Computed values

| Compound | Symmetry | Case | Method | V/N [A^3/atom] | experiment |
|---|---|---|---|---|---|
| Na6ZnSn2 | C2/m | -1.6% biaxial strain in the (010) plane | DFT-LDA | 25.0 | unstrained Na6ZnSn2 (C2/m): volume 28.26 Å³/atom (293 K, diffraction) |